Computed values

Formula, Symmetry, Case, Method, Remark, Result, expt.
Pb7S4Se3, R-3m, -1% uniaxial strain along [11-20], PBEsol, -, lattice constant c 72.82 Å; density 8.079 g/cm³; mean distance to the nearest neighbour 2.973 Å; shortest distance from S to its first shell of neighbours 2.949 Å; longest distance from S to its first shell of neighbours 2.961 Å; mean transverse strain 0.324 %, -
hexagonal CoRh, P-6m2, -2.4% (10-10) biaxial strain, PBEsol, -, lattice constant c 4.038 Å; density 11.27 g/cm³; mean distance to the nearest neighbour 2.520 Å; shortest distance from Rh to its first shell of neighbours 2.520 Å; longest distance from Rh to its first shell of neighbours 2.640 Å; strain normal to the (10-10) plane 1.811 %, -
orthorhombic ordered In0.5Ga0.5Se0.25Te0.75, Fmm2, +1.2% (001) biaxial strain, PBE, doubtful, lattice constant c 11.98 Å; strain normal to the (001) plane -0.806 %, -
monoclinic Ti3SrBa2O9, Pm, +2.4% (001) biaxial strain, r2SCAN, doubtful, lattice constant c 11.72 Å; longest distance from Ba to its first shell of neighbours 2.946 Å; strain normal to the (001) plane -2.204 %, -
tetragonal In4Cu, I4/mmm, uniaxially strained by +1.5% along [100], PBE, -, lattice constant c 21.46 Å; density 7.333 g/cm³; mean distance to the nearest neighbour 3.044 Å; shortest distance from Cu to its first shell of neighbours 2.878 Å; longest distance from Cu to its first shell of neighbours 2.878 Å; mean transverse strain -0.583 %, -
tetragonal LiCl, I4/mmm, -, rev-vdW-DF2, doubtful, lattice constant c 13.13 Å, -
trigonal PbNbCSn, P3m1, pressure: 3 GPa, PBE, doubtful, lattice constant c 8.375 Å, -
trigonal CdGeN2, P3m1, +2% (10-10) biaxial strain, PBEsol, -, lattice constant c 5.891 Å; density 6.443 g/cm³; mean distance to the nearest neighbour 1.926 Å; shortest distance from Cd to its first shell of neighbours 2.175 Å; longest distance from Cd to its first shell of neighbours 2.312 Å; strain normal to the (10-10) plane -1.871 %, -
tetragonal Al2Ru, I4/mmm, uniaxially strained by -0.5% along [100], PBE, -, lattice constant c 8.488 Å; density 6.119 g/cm³; mean distance to the nearest neighbour 2.605 Å; shortest distance from Ru to its first shell of neighbours 2.605 Å; longest distance from Ru to its first shell of neighbours 3.159 Å; mean transverse strain 0.139 %, unstrained Al2Ru (Fddd): density = 6.206 g/cm³ (X-ray)
rhombohedral ordered Hg0.2Zn0.8S, R3m, uniaxially strained by +1% along [1-100], PBEsol, -, lattice constant c 47.56 Å; density 5.054 g/cm³; mean distance to the nearest neighbour 2.337 Å; shortest distance from Zn to its first shell of neighbours 2.305 Å; longest distance from Zn to its first shell of neighbours 2.352 Å; mean transverse strain -0.308 %, -
MnCo, R-3m, +2% uniaxial strain along [11-20], PBE, -, lattice constant c 12.09 Å; density 8.878 g/cm³; mean distance to the nearest neighbour 2.455 Å; shortest distance from Co to its first shell of neighbours 2.455 Å; longest distance from Co to its first shell of neighbours 2.501 Å; mean transverse strain -0.363 %, -
rhombohedral AlInZn3O6, R3m, uniaxially strained by -2.4% along [1-100], PBEsol, -, lattice constant c 41.59 Å; density 5.745 g/cm³; mean distance to the nearest neighbour 1.948 Å; shortest distance from O to its first shell of neighbours 1.858 Å; longest distance from O to its first shell of neighbours 2.184 Å; mean transverse strain 0.825 %, -
Zr2CH, R-3m, -, PBEsol, doubtful, lattice constant c 15.68 Å, -
tetragonal NbAs, I4_1md, uniaxially strained by +1.5% along [100], PBEsol, -, lattice constant c 11.53 Å; density 8.090 g/cm³; mean distance to the nearest neighbour 2.606 Å; shortest distance from Nb to its first shell of neighbours 2.600 Å; longest distance from Nb to its first shell of neighbours 2.617 Å; mean transverse strain -0.517 %, "unstrained NbAs (I41md): a = 3.449, c = 11.665 Å; unstrained NbAs (tetragonal, I41md): density = 7.93 g/cm³"
tetragonal Ni6FeMn, P4/mmm, +0.5% (100) biaxial strain, PBE, -, lattice constant c 7.145 Å; density 8.506 g/cm³; mean distance to the nearest neighbour 2.498 Å; shortest distance from Mn to its first shell of neighbours 2.515 Å; longest distance from Mn to its first shell of neighbours 2.548 Å, -
rhombohedral VGaCGe, R3m, -, PBEsol, doubtful, lattice constant c 20.27 Å, -
tetragonal Ti2PbSrO6, I4mm, uniaxially strained by +1.5% along [100], PBE, -, lattice constant c 8.368 Å; density 6.274 g/cm³; mean distance to the nearest neighbour 2.027 Å; shortest distance from O to its first shell of neighbours 1.791 Å; longest distance from O to its first shell of neighbours 1.984 Å; mean transverse strain -1.672 %, -
NaNbO3, R3m, +3.6% biaxial strain in the (11-20) plane, PBE, -, lattice constant c 7.223 Å; density 4.068 g/cm³; mean distance to the nearest neighbour 2.003 Å; shortest distance from Na to its first shell of neighbours 2.502 Å; longest distance from Na to its first shell of neighbours 2.584 Å; strain normal to the (11-20) plane -2.429 %, "unstrained NaNbO3 (orthorhombic, Pbcm): density = 4.55 g/cm³"
hexagonal SiO2, P6_222, -2% (10-10) biaxial strain, r2SCAN, -, lattice constant c 5.433 Å; density 2.482 g/cm³; mean distance to the nearest neighbour 1.601 Å; shortest distance from Si to its first shell of neighbours 1.597 Å; longest distance from Si to its first shell of neighbours 1.604 Å; strain normal to the (10-10) plane 2.054 %, "unstrained SiO2 (β-quartz, P6222): a = 5.01, c = 5.47 Å, density = 2.53 g/cm³ (high-temperature form)"
rhombohedral GaTlSeTe, R3m, -, r2SCAN+D3(BJ), doubtful, lattice constant c 25.00 Å, -
rhombohedral BiCd2Cl, R3m, -, PBE+D3(BJ), doubtful, lattice constant c 20.04 Å, -
hexagonal HfSiO4, P-6m2, +1% (10-10) biaxial strain, r2SCAN, -, lattice constant c 9.505 Å; density 3.245 g/cm³; mean distance to the nearest neighbour 1.697 Å; shortest distance from O to its first shell of neighbours 1.613 Å; longest distance from O to its first shell of neighbours 1.947 Å; strain normal to the (10-10) plane -1.306 %, "unstrained HfSiO4 (hafnon, I41/amd): density = 6.976 g/cm³ (X-ray)"
tetragonal GaIn2Lu, P4/mmm, uniaxially strained by +1.6% along [100], PBEsol, -, lattice constant c 4.472 Å; density 9.130 g/cm³; mean distance to the nearest neighbour 3.106 Å; shortest distance from In to its first shell of neighbours 3.106 Å; longest distance from In to its first shell of neighbours 3.151 Å; mean transverse strain -0.442 %, -
Co4NiSi10, R-3m, +1.6% biaxial strain in the (10-10) plane, LDA, -, lattice constant c 46.51 Å; density 5.096 g/cm³; mean distance to the nearest neighbour 2.281 Å; shortest distance from Si to its first shell of neighbours 2.267 Å; longest distance from Si to its first shell of neighbours 2.682 Å; strain normal to the (10-10) plane -1.387 %, -